According to hybrid DFT (HSE06), a substitutional Bi impurity at the Se site (Bi$_\text{Se}$) (next to 4 Zn) in Cd$_2$Se$_3$Te$_2$Zn$_3$ (space group Cm) (1/9 substitution) has a calculated largest energy gap near the Fermi level of 0.777 eV and a highest spin moment of any atom of 0.236 μB.
At the DFT (PBEsol) level, Zn substituting for B in w-BN (space group P63mc) (1 in 18) shows a calculated largest energy gap near the Fermi level of 4.695 eV and a calculated energy separation between the highest filled and lowest empty states of 0.000 eV. Measurements on undoped BN (hexagonal, P63/mmc) find a band gap of 5.96 eV (indirect).
According to DFT (PBEsol), WMoS2Se2 (space group P-6m2) has a calculated largest energy gap near the Fermi level of 0.551 eV and a calculated energy separation between the highest filled and lowest empty states of 0.551 eV. Measurements on WMoS2Se2 (alloy, P63/mmc) find an optical gap of 1.74 eV (nanostructure, UV-Vis absorbance).
At the HSE06@PBE level, a neutral Ge-on-Si antisite defect (Ge$_\text{Si}$) (site 4 of 7) in Ge$_3$Si$_7$ (space group Cm) (simulation box of 30 atoms) shows a calculated largest energy gap near the Fermi level of 1.185 eV and a calculated energy separation between the highest filled and lowest empty states of 1.185 eV. Measurements on Si0.7Ge0.3 (alloy, amorphous) find an optical gap of 1.5 eV (film, hydrogenated (a-SiGe:H), Tauc plot).